Computed values

Q: What does AM05 give for trigonal GaAlAs2 (P3m1) (-2% equibiaxial strain in (0001)) (remark: without LO-TO splitting)?
A: The ω_max(Γ) is 367 cm-1.

Q: What does CHGNet 0.3.0 (machine-learned potential) give for IrCu2 (P-3m1) (-4.5% biaxial strain in the (0001) plane) (remark: without LO-TO splitting)?
A: The ω_max(Γ) is 208 cm-1.

Q: What does PET-OMat-S (machine-learned potential) give for monoclinic Bi4GaAlSb6 (Pm) (remark: without LO-TO splitting)?
A: The ω_max(Γ) is 252 cm-1.

Q: What does MACE-MPA-0 (machine-learned potential) give for rhombohedral InGaN2 (R-3m) (under 4 GPa) (remark: without LO-TO splitting)?
A: The ω_max(Γ) is 557 cm-1.

Q: What does PET-MAD-S 1.6 (machine-learned potential) give for trigonal TiTaNb2N4 (P3m1) (remark: without LO-TO splitting)?
A: The ω_max(Γ) is 714 cm-1.

Task: estimate the PBEsol result for trigonal MgZnTe2 (P3m1) (remark: without LO-TO splitting).
Answer: ω_max(Γ) 262 cm-1

Task: estimate the SevenNet-l3i5 (machine-learned potential) result for Zn4InAlO7 (P63/mmc) (remark: without LO-TO splitting).
Answer: ω_max(Γ) 628 cm-1

Q: What does LDA give for cubic YB6 (Pm-3m) (remark: without LO-TO splitting)?
A: The ω_max(Γ) is 1386 cm-1.

Q: What does PET-MAD-S 1.6 (machine-learned potential) give for CaF2-type NiSi2 (under 3 GPa) (remark: without LO-TO splitting)?
A: The ω_max(Γ) is 340 cm-1.

Task: estimate the MACE-MPA-0 (machine-learned potential) result for wurtzite SiGe (P63mc) (+2.4% biaxial strain in the (0001) plane) (remark: without LO-TO splitting).
Answer: ω_max(Γ) 297 cm-1
As measured, Si0.5Ge0.5 (diamond-type random alloy, Fd-3m) has a highest zone-centre phonon of 490 cm⁻¹ (film, 300 K, Raman scattering).

Q: What does LDA give for AgZr2 (I4/mmm) (remark: without LO-TO splitting)?
A: The ω_max(Γ) is 204 cm-1.

Task: estimate the PBEsol result for MgO (P63/mmc) (remark: without LO-TO splitting).
Answer: ω_max(Γ) 671 cm-1
Measurements on MgO (rocksalt, Fm-3m) find a highest zone-centre phonon of 396 cm⁻¹ (single crystal, 300 K, infrared spectroscopic ellipsometry).

Task: estimate the PBE result for cubic Mg2HfTiO6 (Fm-3m) (remark: without LO-TO splitting).
Answer: ω_max(Γ) 917 cm-1

Q: What does PBE give for Li3Cl2Br (P-6m2) (remark: without LO-TO splitting)?
A: The ω_max(Γ) is 401 cm-1.

Task: estimate the PET-MAD-S 1.6+D3(BJ) (machine-learned potential) result for trigonal InBNP (P3m1) ((0001) in-plane biaxial strain of -2.4%, no out-of-plane cell relaxation) (remark: without LO-TO splitting).
Answer: ω_max(Γ) 930 cm-1

Task: estimate the r²SCAN result for trigonal ZnPbSeTe (P3m1) (remark: without LO-TO splitting).
Answer: ω_max(Γ) 202 cm-1

Q: What does r²SCAN give for ThOs2Si2 (I4/mmm) (+3% uniaxial strain along [001]) (remark: without LO-TO splitting)?
A: The ω_max(Γ) is 392 cm-1.

Task: estimate the PBE result for hcp Ag (P63/mmc) (+0.75% equibiaxial strain in (0001)) (remark: without LO-TO splitting).
Answer: ω_max(Γ) 157 cm-1

Task: estimate the PBEsol result for trigonal MgZnO2 (P3m1) (-2.25% equibiaxial strain in (0001)) (remark: without LO-TO splitting).
Answer: ω_max(Γ) 556 cm-1

Task: estimate the EAM (force field) result for orthorhombic ZrCuAl4 (Cmme) (remark: doubtful: it relaxed to a cell whose proportions differ from the given one's by over 8%; without LO-TO splitting).
Answer: ω_max(Γ) 296 cm-1

Q: What does LDA give for tetragonal In2AlP2Sb (I-4m2) ((001) in-plane biaxial strain of +1.5%, no out-of-plane cell relaxation) (remark: without LO-TO splitting)?
A: The ω_max(Γ) is 367 cm-1.

Task: estimate the PET-MAD-S 1.6+D3(BJ) (machine-learned potential) result for hexagonal WMoSe4 (P-6m2) (-1.5% equibiaxial strain in (0001)) (remark: without LO-TO splitting).
Answer: ω_max(Γ) 361 cm-1

Task: estimate the MACE-MPA-0+D3(BJ) (machine-learned potential) result for an atomically thin sheet of Bi2Se2Te (in-plane εxx = εyy = +1%) (remark: without LO-TO splitting).
Answer: ω_max(Γ) 196 cm-1

Q: What does PBEsol give for an atomically thin sheet of MoSe2 (uniaxial Δa/a0 = +1%, with a the shortest lattice vector) (remark: without LO-TO splitting)?
A: The ω_max(Γ) is 354 cm-1.

Q: What does PBE give for cubic RbO4Cl (F-43m) (using the CsO4Cl cell parameters) (remark: without LO-TO splitting)?
A: The ω_max(Γ) is 1008 cm-1.

Q: What does PET-OMat-S+D3(BJ) (machine-learned potential) give for Ag2CeAs2 (P-3m1) (remark: without LO-TO splitting)?
A: The ω_max(Γ) is 188 cm-1.

Task: estimate the MACE-MPA-0 (machine-learned potential) result for SrSn2As2 (R-3m) (+0.8% biaxial strain in the (0001) plane) (remark: without LO-TO splitting).
Answer: ω_max(Γ) 174 cm-1

Q: What does PET-OMAD-S (machine-learned potential) give for SnPbGe2 (Pmm2) (-0.8% biaxial strain in the (100) plane) (remark: without LO-TO splitting)?
A: The ω_max(Γ) is 225 cm-1.

Task: estimate the PBEsol result for antiperovskite Ca3PbO (Pm-3m) (remark: without LO-TO splitting).
Answer: ω_max(Γ) 287 cm-1

Q: What does PET-OMat-S (machine-learned potential) give for orthorhombic Pd6Li6Zn2SnGe (Fmm2) (remark: without LO-TO splitting)?
A: The ω_max(Γ) is 429 cm-1.

Task: estimate the r²SCAN result for trigonal SnSiGe2 (P3m1) (uniaxially strained by -1.2% along [11-20]) (remark: without LO-TO splitting).
Answer: ω_max(Γ) 386 cm-1

Task: estimate the PBE result for tetragonal ZrTiO4 (I-4m2) (remark: without LO-TO splitting).
Answer: ω_max(Γ) 636 cm-1
In the lab, ZrTiO4 (zirconium titanate, Zr/Ti disordered, Pbcn) shows a highest zone-centre phonon of 790 cm⁻¹ (powder, Raman spectroscopy).